tetragonal Ta$_2$Ru (space group P4/mmm) by SevenNet-l3i5 (machine-learned potential) (remark: without LO-TO splitting) => highest optical phonon frequency at Γ 168 cm^-1
trigonal Co$_2$Cd$_2$Ge (space group P$\bar{3}$m1) by PBEsol (remark: without LO-TO splitting) => highest optical phonon frequency at Γ 267 cm^-1
rhombohedral Zn4SSeTe2 (space group R3m) by Stillinger-Weber (force field) (remark: without LO-TO splitting) => highest optical phonon frequency at Γ 414 cm^-1
GeSn4S5 (space group R-3m) by MACE-MPA-0 (machine-learned potential) (remark: without LO-TO splitting) => highest optical phonon frequency at Γ 237 cm^-1
rhombohedral CdHg$_3$Te$_4$ (space group R3m), P = 2 GPa by PET-MAD-S 1.6 (machine-learned potential) (remark: without LO-TO splitting) => highest optical phonon frequency at Γ 157 cm^-1
tetragonal FeCoS$_2$ (space group P$\bar{4}$m2), lattice fixed to that of MnCoS$_2$ by rVV10 (remark: without LO-TO splitting) => highest optical phonon frequency at Γ 376 cm^-1
W2Mo2S7Se (space group P3m1), +1.5% biaxial strain in the (0001) plane by PET-OMAD-S+D3(BJ) (machine-learned potential) (remark: without LO-TO splitting) => highest optical phonon frequency at Γ 454 cm^-1
rhombohedral CaAgSeCl (space group R$\bar{3}$m), -1.5% (0001) biaxial strain by HSE06+D3 (remark: without LO-TO splitting) => highest optical phonon frequency at Γ 268 cm^-1
orthorhombic InGa$_2$SbAs$_4$ (space group Pmm2) by r2SCAN (remark: without LO-TO splitting) => highest optical phonon frequency at Γ 245 cm^-1
hexagonal zirconium disulfide (space group P6$_3$mc), -4.5% (0001) biaxial strain by MACE-MPA-0+D3(BJ) (machine-learned potential) (remark: without LO-TO splitting) => highest optical phonon frequency at Γ 348 cm^-1 [experiment: unstrained ZrS2 (P-3m1): highest zone-centre phonon 335 cm⁻¹ (Raman at room temperature)]
cubic ScAgCuMg (space group F$\bar{4}$3m) by r2SCAN (remark: without LO-TO splitting) => highest optical phonon frequency at Γ 257 cm^-1
stibnite (antimony trisulfide) by PET-MAD-S 1.6+D3(BJ) (machine-learned potential) (remark: without LO-TO splitting) => highest optical phonon frequency at Γ 331 cm^-1
cubic La$_2$AgCu (space group Fm$\bar{3}$m) by HSE06 (remark: without LO-TO splitting) => highest optical phonon frequency at Γ 103 cm^-1
tetragonal La$_2$TiNbGe$_2$ (space group P$\bar{4}$m2) by HSE06 (remark: without LO-TO splitting) => highest optical phonon frequency at Γ 268 cm^-1
Hf4GaPC2 (space group P-6m2) by PET-MAD-S 1.6 (machine-learned potential) (remark: without LO-TO splitting) => highest optical phonon frequency at Γ 552 cm^-1
monoclinic Sr$_9$Te$_2$Se (space group C2/m), lattice fixed to that of Ba$_9$Te$_2$Se by PBEsol (remark: without LO-TO splitting) => highest optical phonon frequency at Γ 105 cm^-1
monoclinic silica (space group C2), -2.4% (010) biaxial strain by non-SCC DFTB (tight binding) (remark: without LO-TO splitting) => highest optical phonon frequency at Γ 1190 cm^-1 [experiment: unstrained SiO2 (P42/mnm): highest zone-centre phonon 966.2 cm⁻¹ (Raman)]
trigonal NbMoS$_3$Se (space group P3m1), ε_[11$\bar{2}$0] = +1.5%, uniaxial by rVV10 (remark: without LO-TO splitting) => highest optical phonon frequency at Γ 394 cm^-1
rhombohedral SnGeSeTe (space group R3m) by PBEsol (remark: without LO-TO splitting) => highest optical phonon frequency at Γ 165 cm^-1
Pb3SnO6 (space group R-3) by r2SCAN (remark: without LO-TO splitting) => highest optical phonon frequency at Γ 667 cm^-1
orthorhombic V$_2$Mn$_3$Al (space group Cmmm), ε_[100] = +0.8%, uniaxial by r2SCAN (remark: doubtful; without LO-TO splitting) => highest optical phonon frequency at Γ 354 cm^-1
monoclinic HfZr$_2$TiO$_8$ (space group Pm) by r2SCAN (remark: without LO-TO splitting) => highest optical phonon frequency at Γ 972 cm^-1
Cs2SnCl2Br2 (space group I4/mmm) by PBEsol (remark: without LO-TO splitting) => highest optical phonon frequency at Γ 122 cm^-1
tetragonal Si$_2$CGe (space group P$\bar{4}$m2), ε = -1.5% along [100], all other strain components zero by r2SCAN (remark: without LO-TO splitting) => highest optical phonon frequency at Γ 674 cm^-1